First-principles data

tetragonal Ir2LaGeSi in I4mm, #107 | HSE | volume 18.0 Å³ per atom
CdNb2O6 in C2/m, -2.4% biaxial strain in the (001) plane | GGA-PBEsol | volume 12.8 Å³ per atom
MnP-type MoAs in Pnma, +1.5% uniaxial strain along [010] | GGA-PBEsol | volume 16.0 Å³ per atom
rhombohedral ZrSi6CGe6 in R3m, #160 | MACE-MPA-0 (machine-learned potential) | volume 20.3 Å³ per atom
trigonal Al2BN2P in P3m1, #156 | r²SCAN-L | volume 11.2 Å³ per atom
monoclinic SnLi2GeS4 in Cm, #8, -1.5% biaxial strain in the (100) plane | GGA-PBEsol | volume 20.4 Å³ per atom
rhombohedral Sc3La5Sb8 in R-3m, #166 | GGA-PBEsol | volume 30.1 Å³ per atom
Ir6NiRu in Cmmm | MACE-MPA-0 (machine-learned potential) | volume 14.0 Å³ per atom
monoclinic Bi8TeSe3S2 in Pm, #6 | GFN1-xTB (tight binding) | volume 27.2 Å³ per atom
KLiWO4 in I-4 | HSE | volume 19.5 Å³ per atom
tetragonal ZnPb2MgS4 in I-4, #82 | GGA-PBEsol (remark: doubtful: the cell's symmetry or starting geometry may have kept it from a lower structure) | volume 26.5 Å³ per atom
hexagonal LiSrSb in P63/mmc, #194 | HSE | volume 28.0 Å³ per atom; vs measured: LiSrSb (Pnma): volume 27.29 Å³/atom (diffraction)
L10 IrTi | LDA | volume 14.3 Å³ per atom; vs measured: volume 14.74 Å³/atom (diffraction)
orthorhombic SiSeS in Pccm, #49 | HSE06+D3 | volume 28.0 Å³ per atom
tetragonal Mg3BN3 in P4/mmm, #123, -0.75% biaxial strain in the (100) plane | GGA-PBEsol | volume 10.5 Å³ per atom; vs measured: unstrained Mg3BN3 (P63/mmc): volume 12.46 Å³/atom (diffraction)
orthorhombic Pd5Co3Ti in Imm2, #44 | SevenNet-l3i5 (machine-learned potential) | volume 14.0 Å³ per atom
monoclinic Zr2AuAg3K4S8 in C2, #5, +0.8% uniaxial strain along [001] | GGA-PBEsol | volume 25.4 Å³ per atom
tetragonal Ga12AuPtSr2 in I4/mmm, #139 | GGA-PBEsol | volume 19.4 Å³ per atom
Sr2LiAgIn4Pb2 in Amm2 | HSE03 | volume 28.0 Å³ per atom
tetragonal SrHfO3 in I4/mcm | HSE | volume 13.6 Å³ per atom
tetragonal SnZnRb2Te4 in I-42m, #121 | HSE | volume 36.4 Å³ per atom
orthorhombic W2NbCN2 in Amm2, #38, -2% uniaxial strain along [100] | MACE-MPA-0 (machine-learned potential) | volume 10.2 Å³ per atom
trigonal TeSe2 in P-3m1, #164 | r²SCAN+D3(BJ) | volume 27.3 Å³ per atom
tetragonal FeRhCaP2 in I-4m2, #119 | GGA-PBEsol | volume 14.6 Å³ per atom
trigonal MnMgTeO6 in P312, #149, at 6 GPa | GGA-PBEsol (remark: not the ground state) | volume 10.3 Å³ per atom
rhombohedral PtMnS2 in R-3m, #166, spins ferromagnetic | GGA-PBEsol | volume 14.9 Å³ per atom
Hg3Zn2Se5 in Cm, +3% uniaxial strain along [100] | Stillinger-Weber (force field) | volume 26.2 Å³ per atom
NiZn2Al in P63/mmc | PET-OMat-S (machine-learned potential) | volume 14.0 Å³ per atom
AuCu3-type Sn3U | HSE (remark: not the ground state; doubtful) | volume 25.9 Å³ per atom; vs measured: volume 24.75 Å³/atom (diffraction)
monoclinic PdFeZr4P2 in Pm, #6 | PET-OMat-S (machine-learned potential) | volume 17.6 Å³ per atom
tetragonal Ru2MoNb3 in P4/mmm, #123, -1% biaxial strain in the (001) plane | GGA-PBEsol | volume 15.6 Å³ per atom
monoclinic Cu2B2S2TeSe in C2, #5 | r²SCAN+SOC | volume 16.5 Å³ per atom